First-principles data

LDA run on SrAgGaN (P4/nmm) finished: calculated Eg = 0.00 eV
BEEF-vdW run on ordered Hg0.5Zn0.5S (Cm, No. 8) finished: hole effective mass (harmonic mean over directions) = 0.201 m0
PBEsol run on SrAu2Zn2 (I4/mmm) finished: ΔEf = -0.49 eV/atom
PBEsol run on Al3Zn3Sb2AsSe3 (Cm, No. 8) finished: bulk modulus B0 = 59 GPa
ωB97X run on InSeS (P21/c) finished: calculated smallest valence-to-conduction band gap at the same k-point = 6.660 eV
RS-DDH run on ordered Cd0.2Zn0.8S (R3m, No. 160), strained +1.8% in shear between [0001] and [11-20] finished: calculated smallest valence-to-conduction band gap at the same k-point = 2.934 eV; vs experimental value: Cd0.2Zn0.8S (alloy, F-43m): band gap = 3.25 eV (film, 190 nm, optical absorption)
LDA run on La2Au4ZnCd3 intermetallic (C222, No. 21) (remark: doubtful: it includes the strain energy of another functional's geometry) finished: ΔEf = -0.51 eV/atom
mBEEF run on ScTiMn4 intermetallic (F-43m, No. 216) (remark: doubtful) finished: ΔEf = 0.09 eV/atom